Simulation summary

Compound & Space group & System & Theory & Remark & Theoretical direct band gap [eV] & measured \\
\hline
ScAlO3 & C2/m & - & GGA-PBEsol & - & 4.015 & - \\
cubic AlN & F-43m & (110)-oriented surface, 7.8 Å film & WC & - & 2.643 & AlN (F-43m): smallest direct gap = 5.93 eV (film, spectroscopic ellipsometry) \\
Mg5ZnO6 & - & (100) film, about 13 Å thick & HSE06@PBE & - & 5.098 & - \\
rock-salt PbTe & Fm-3m & (001)-oriented surface, 16.4 Å film & HSE06 hybrid DFT & - & 1.307 & bulk PbTe (rocksalt, Fm-3m): smallest direct gap = 0.32 eV (300 K) \\
orthorhombic GeS & Pnma & sheet, 2 layers & DFT-LDA & - & 1.372 & bulk GeS (Pnma): smallest direct gap = 1.6 eV (single crystal, room-temperature absorption) \\
ordered Cd0.5Hg0.5S & - & (11-20) film, about 8 Å thick, with Te for the outermost S & HSE06 hybrid DFT & - & 2.252 & - \\
In5GaSe6 & Cm & sheet, 1 layer & r2SCAN+D3(BJ) & - & 2.072 & - \\
HfTiO4 & I-4m2 & (100) surface, 3.9 Å film & LDA+U & - & 4.117 & - \\
In3AlAs4 & Cm & (010) surface, 6.3 Å film & revTPSS & - & 0.633 & - \\
Zn4S2SeTe & Cm & - & HSE06@PBE & - & 1.789 & - \\
MgCdZn2O4 & Amm2 & - & GGA-PBEsol & - & 0.662 & - \\
B4 MgO & - & (11-20)-oriented surface, 6.6 Å film & HSE06@PBE & - & 4.669 & bulk MgO (rock-salt, Fm-3m): band gap = 7.8 eV (approximate) \\
KMgBi & P4/nmm & - & GGA-PBE & - & 0.530 & band gap = 0.02 eV (single crystal, 5.2 K, scanning tunnelling spectroscopy) \\
tetragonal SrTiO3 & I4/mcm & (100)-oriented surface, 11.0 Å film & GGA-PBEsol & - & 2.562 & bulk SrTiO3 (perovskite, I4/mcm): band gap = 3.26 eV (single crystal, 3 K, optical absorption) \\
SrS & - & (001) film, about 12 Å thick, with Mg for the outermost Sr & GGA-PBEsol & - & 1.858 & - \\
GeSi2 & C2/m & (100)-oriented surface, 17.7 Å film, hydrogen-capped & HSE06@PBE & - & 1.462 & - \\
CdV2O6 & C2/m & (010)-oriented surface, 7.2 Å film & GGA-PBEsol & - & 2.820 & - \\
ordered Sn0.5Ge0.5O2 & I41/a & - & GGA-PBEsol & - & 1.231 & - \\
BiSbTe2Se & R3m & sheet, 3 layers & HSE06@PBE & - & 0.401 & - \\
rock-salt AgCl & Fm-3m & (110)-oriented surface, 15.4 Å film & HSE06@PBE & - & 2.438 & bulk AgCl (Fm-3m): smallest direct gap = 5.15 eV (single crystal, direct transition at zone centre) \\
Ga2InPAs2 & I-4m2 & - & HSE06@PBE & - & 1.151 & - \\
ordered In0.25Ga0.75Se & Cm & sheet, 1 layer & MS2 & - & 2.307 & - \\
RbBr & Pm-3m & (110)-oriented surface, 5.6 Å film & RPBE & - & 3.791 & bulk RbBr (rocksalt, Fm-3m): band gap = 7.4 eV \\
ScGaAlN3 & P3m1 & - & GGA-PBE & - & 2.042 & - \\
ordered InP0.5Sb0.5 & R3m & (11-20)-oriented surface, 8.9 Å film & GGA-PBE & - & 0.865 & - \\
RbAuO2 & Cmcm & - & GGA-PBEsol & - & 1.941 & - \\
ordered Mg0.25Cd0.25Zn0.5S & P3m1 & (11-20)-oriented surface, 7.8 Å film & GGA-PBE & - & 2.847 & - \\
SrMg2FeH8 & P-3m1 & (10-10) surface, 3.9 Å film & MS2 & doubtful & 2.757 & - \\
LaTaO4 & C2/c & (010)-oriented surface, 17.1 Å film & PBE0@PBE & - & 6.476 & - \\
β-TaNO & P21/c & (001) surface, 5.1 Å film & PBE0@PBE & - & 3.952 & bulk TaNO (P21/c): smallest direct gap = 2.67 eV (powder, optical) \\
CuPt-type In0.5Al0.5P & - & (11-20)-oriented surface, 6.0 Å film & HSE06@PBE & - & 1.258 & In0.5Al0.5P (alloy, F-43m): smallest direct gap = 2.69 eV (film, 5 K) \\
ordered Ge0.5Si0.5O2 & P21 & (001)-oriented surface, 7.0 Å film & HSE06@PBE & - & 4.888 & - \\